With r2SCAN-L, we obtain for rhombohedral SrAsH (space group R3m) (under biaxial strain of +1.5% in the (0001) plane) an optical absorption threshold at 10 per micron of 2.108 eV, a reflectance R at λ = 589 nm of 30.34 %, an index of refraction n for 589 nm light of 3.384, an extinction coefficient k at 589 nm of 0.462, an index of refraction n for 193 nm light of 1.808 and an extinction coefficient k at 193 nm of 1.805.

With DFT (PBEsol), we obtain for trigonal KFeO₆I (space group P312) (pressure: 5 GPa) a largest on-site spin moment of 1.586 μ_B.

With DFT (PBEsol), we obtain for monoclinic ordered HfTe₀.₂₅Se₀.₇₅ (space group Cc) (ordering with Cc symmetry, 50% of pairs unlike) a V/N of 19.8 Å³/atom.

With DFT (PBEsol), we obtain for Nb9Ir (space group C2/m) a mass density of 10.04 g/cm³, a ⟨dNN⟩ of 2.774 Å, a lattice parameter a of 13.74 Å, a b of 4.573 Å, a lattice parameter c of 5.628 Å and a conventional-cell β of 105.9 °.

Calculations on orthorhombic C₄H₁₆Cl₆N₂Pt (space group Immm) with r2SCAN+D3(BJ) yield a V/N of 13.3 Å³/atom.

With HSE06 hybrid DFT, we obtain for tetragonal Ca-Ti-Ir-Al compound CaTiIrAl (space group P4/nmm) (under biaxial strain of -1.5% in the (110) plane) a computed Eg of 0.00 eV.

With r2SCAN meta-GGA, we obtain for α-vanadium(V) oxide (+3% shear deformation between [001] and [010]) a computed minimum direct band gap of 2.313 eV. Experiment gives unstrained V2O5 (Pmmn) a smallest direct gap of 2.3 eV (powder, diffuse reflectance).

With DFT (PBEsol), we obtain for Li2AlGaTe4 (space group Pc) a direction-averaged hole mass mh (harmonic mean) of 0.369 m₀.

With rVV10, we obtain for hexagonal GaB₅N₄P₂ (space group P6̄m2) a heat of formation of 0.11 eV/atom.

Calculations on rhombohedral chromium silver selenide Cr₆AgSe₈ (space group R3̄) (in the unit cell of Mo₆AgSe₈) with HSE06 hybrid DFT yield a near-Fermi-level density of states (DOS, window half-width ≈ 0.4 eV) of 0.270 states/eV per atom.

Calculations on orthorhombic strontium copper oxide SrCuO₂ (space group Cmmm) with N12 yield a V/N of 13.1 Å³/atom.

With PET-OMAD-S (machine-learned potential), we obtain for CaNiCl6 (space group R-3) a lowest zone-center optical phonon frequency (negative if imaginary) of 85.52 cm^-1.

Calculations on hexagonal Ba₃Ta₂O₃S₄ (space group P6₃) with DFT (PBEsol) yield a V/N of 22.5 Å³/atom.

With DFT (PBEsol), we obtain for monoclinic copper bismuth oxide CuBi₃O₆ (space group P2/m) a heat of formation of -1.05 eV/atom.

With HISS, we obtain for gamma-manganese dioxide (space group C2/m) (remark: not the ground state) a computed Eg of 3.11 eV. In experiments on MnO2 (phase not stated), the band gap is 0.25 eV.

With r2SCAN meta-GGA, we obtain for monoclinic Mo-Ta-Nb compound MoTa₂Nb₄ (space group C2/m) (pressure: 3 GPa) a lattice parameter a of 10.29 Å, a b of 3.255 Å, a lattice parameter c of 7.352 Å, a mass density of 11.32 g/cm³, a ⟨dNN⟩ of 2.764 Å and a shortest Ta–neighbor distance in the first coordination shell of 2.750 Å.

With r2SCAN meta-GGA, we obtain for cubic ordered Sn₀.₅Ge₂.₅N₄ (space group F4̄3m) an effective mass of electrons of 0.18 m₀.

Calculations on Mg3ZnHg2S4Se2 (space group P1) with PBEsol+U yield an effective mass of electrons of 0.18 m₀.

Calculations on cubic Cr-Zn compound CrZn (space group Pm3̄m) with r2SCAN-L yield a net magnetic moment μ of 0.00 μB per atom.

With PBEsol+D3(BJ), we obtain for hexagonal copper silicide CuSi (space group P6₃/mmc) a V/N of 16.1 Å³/atom.

With HSE06 hybrid DFT, we obtain for monoclinic palladium niobium oxide PdNb₂O₆ (space group C2/m) a mass density of 5.677 g/cm³, a ⟨dNN⟩ of 1.861 Å, a lattice parameter a of 9.869 Å, a b of 3.821 Å, a lattice parameter c of 6.534 Å and a conventional-cell β of 112.9 °.

With HSE06 hybrid DFT, we obtain for monoclinic Ag-Pd-Al compound AgPd₇Al₈ (space group Cm) a computed Eg of 0.00 eV.

Calculations on TiCr2MnO8 (space group Cm) with DFT (PBEsol) yield a largest on-site spin moment of 2.476 μ_B.

With HISS, we obtain for V4CoNi3Si4 (space group Pmm2) (at 2 GPa) a near-Fermi-level density of states (DOS, window half-width ≈ 0.4 eV) of 0.264 states/eV per atom.

Calculations on Sr2Zn3Ga4Sn (space group P-4m2) with DFT (PBEsol) yield a V/N of 20.9 Å³/atom.

Calculations on monoclinic barium indium gallium oxide Ba₂InGaO₅ (space group Cm) with r2SCAN meta-GGA yield an effective mass of electrons of 0.35 m₀.

With DFT (PBEsol), we obtain for tetragonal Mn-Pd compound Mn₃Pd₅ (space group P4/mmm) (ferromagnetic) a heat of formation of -0.12 eV/atom.

With HSE03+SOC, we obtain for tetragonal scandium aluminum gallium oxide Sc₆AlGaO (space group P4/nmm) a computed Eg of 0.00 eV.

With r2SCAN meta-GGA, we obtain for orthorhombic hafnium titanium copper silicide HfTi₂Cu₄Si₄ (space group Imm2) (under biaxial strain of +1% in the (010) plane) a lattice parameter a of 3.870 Å, a b of 6.227 Å, a lattice parameter c of 12.82 Å, a mass density of 6.884 g/cm³, a ⟨dNN⟩ of 2.430 Å and a shortest Cu–neighbor distance in the first coordination shell of 2.280 Å.

Calculations on B11 TiAu (space group P4/nmm) (ε_[001] = -1.6%, uniaxial) with DFT (PBEsol) yield a V/N of 16.4 Å³/atom. Measurements on unstrained TiAu (Pm-3m) find a volume of 17.23 Å³/atom (diffraction).

With r2SCAN meta-GGA, we obtain for tetragonal tantalum tungsten germanide Ta₂WGe₂ (space group P4/mbm) (under biaxial strain of +1.5% in the (001) plane) a perpendicular strain ε⊥ along the (001) normal of -1.551 %.

With PET-OMat-S (machine-learned potential), we obtain for rhombohedral lanthanum molybdenum oxide La₆MoO₁₂ (space group R3̄) a V/N of 16.2 Å³/atom.